{"formula": "KLaSn2Se6", "sg": "P4/mmm, #123", "xc": "PET-OMat-S (machine-learned potential)", "V/N [Å³/atom]": 30}
{"formula": "Cd4S2SeTe", "sg": "P3m1, #156", "case": "ordering with P3m1 symmetry, 40% of pairs unlike", "xc": "MACE-MPA-0 (machine-learned potential)", "V/N [Å³/atom]": 30}
{"formula": "In2B3As2Sb3", "sg": "Cm, #8", "xc": "PET-OMat-S (machine-learned potential)", "V/N [Å³/atom]": 21}
{"formula": "Au3InSn", "sg": "P2/m", "xc": "DFT-PBE", "V/N [Å³/atom]": 23}
{"formula": "Mg3SeTe2", "sg": "P3m1", "xc": "DFT-PBE", "V/N [Å³/atom]": 32}
{"formula": "rock-salt LiCl", "sg": "Fm-3m", "case": "+1% biaxial strain in the (110) plane", "xc": "DFT-PBEsol", "V/N [Å³/atom]": 16, "experimental value": "unstrained LiCl (Fm-3m): volume = 17.00 Å³/atom (diffraction)"}
{"formula": "CaLaNiO4", "sg": "Cmcm", "xc": "PBE+U", "V/N [Å³/atom]": 13}
{"formula": "Bi2MoN2O2", "sg": "P-6m2, #187", "case": "external pressure of 2.5 GPa", "xc": "DFT-PBE", "V/N [Å³/atom]": 15}
{"formula": "Se2S", "sg": "C2", "xc": "PBE+D3(BJ)", "V/N [Å³/atom]": 24}
{"formula": "MgGeN2", "sg": "P3m1", "xc": "DFT-PBEsol", "V/N [Å³/atom]": 12}
{"formula": "zinc-blende ZnS", "case": "(001)-plane biaxial strain: +0.8%", "xc": "Stillinger-Weber (force field)", "V/N [Å³/atom]": 20, "experimental value": "unstrained ZnS (F-43m): volume = 19.84 Å³/atom (diffraction)"}
{"formula": "Ga2Al2PAs3", "sg": "Cm, #8", "case": "under uniaxial strain of +1% in the [100] direction", "xc": "DFT-r2SCAN", "V/N [Å³/atom]": 22}
{"formula": "Pb2CuWS6", "sg": "I4/m, #87", "xc": "DFT-PBEsol", "V/N [Å³/atom]": 20}
{"formula": "Zr2MnCoSe2", "sg": "R3m", "case": "-1% biaxial strain in the (0001) plane", "xc": "DFT-PBE", "V/N [Å³/atom]": 17}
{"formula": "MgHg5S6", "sg": "Cm, #8", "xc": "DFT-PBE", "V/N [Å³/atom]": 26}
{"formula": "Cr3Co3Ir2", "sg": "P-6m2, #187", "xc": "DFT (LDA)", "V/N [Å³/atom]": 11}
{"formula": "Pt2SiO4", "sg": "Fd-3m, #227", "xc": "PET-OMat-S (machine-learned potential)", "V/N [Å³/atom]": 12}
{"formula": "K4NaAgCl6", "sg": "Cmmm, #65", "xc": "DFT-PBE", "V/N [Å³/atom]": 29}
{"formula": "CsRbNaScF6", "sg": "P4/nmm, #129", "xc": "PET-MAD-S 1.6 (machine-learned potential)", "V/N [Å³/atom]": 16}
{"formula": "Ba2LaSbO6", "sg": "C2/m, #12", "xc": "DFT-r2SCAN", "V/N [Å³/atom]": 16}
{"formula": "Sr3Co2O5Cl2", "sg": "I4/mmm", "case": "-2% biaxial strain in the (001) plane", "xc": "MACE-MPA-0 (machine-learned potential)", "remark": "doubtful: it relaxed to a cell whose proportions differ from the given one's by over 8%", "V/N [Å³/atom]": 17, "experimental value": "unstrained Sr3Co2O5Cl2 (I4/mmm): volume = 15.33 Å³/atom (diffraction)"}
{"formula": "FeCoGa2", "sg": "Pmc21, #26", "xc": "DFT-PBE", "V/N [Å³/atom]": 13}
{"formula": "R8 Ge", "case": "(0001)-plane biaxial strain: +2.4%", "xc": "GFN1-xTB (tight binding)", "V/N [Å³/atom]": 23, "experimental value": "unstrained Ge (Fd-3m): volume = 22.64 Å³/atom (298 K, diffraction)"}
{"formula": "O3-NaVS2", "xc": "DFT-PBE", "V/N [Å³/atom]": 18, "experimental value": "NaVS2 (R3m): volume = 16.98 Å³/atom (diffraction)"}
{"formula": "alpha-SnO", "sg": "P4/nmm", "xc": "PBE+D3(BJ)", "V/N [Å³/atom]": 17, "experimental value": "volume = 17.48 Å³/atom (diffraction)"}
{"formula": "CoSe", "sg": "P63/mmc, #194", "xc": "DFT-PBEsol", "V/N [Å³/atom]": 14, "experimental value": "volume = 15.12 Å³/atom (diffraction)"}
{"formula": "TaVN2", "sg": "P3m1, #156", "xc": "DFT-r2SCAN", "V/N [Å³/atom]": 11}
{"formula": "C15 ZrMo2", "case": "(001)-plane biaxial strain: +0.8%", "xc": "DFT (LDA)", "V/N [Å³/atom]": 18, "experimental value": "unstrained ZrMo2 (Fd-3m): volume = 18.15 Å³/atom (diffraction)"}
{"formula": "Hg2ZnSe3", "sg": "P3m1", "xc": "Stillinger-Weber (force field)", "V/N [Å³/atom]": 26}
{"formula": "Mo2CrN3", "sg": "Cmc21, #36", "case": "(001)-plane biaxial strain: +1.2%", "xc": "PET-OMat-S (machine-learned potential)", "V/N [Å³/atom]": 10}
{"formula": "Ga6Se7", "sg": "P21/m, #11", "xc": "PET-OMAD-S (machine-learned potential)", "remark": "doubtful: it relaxed to a cell whose proportions differ from the given one's by over 8%", "V/N [Å³/atom]": 22}
{"formula": "NaMgAlS3", "sg": "C2/c, #15", "xc": "DFT-r2SCAN", "V/N [Å³/atom]": 21}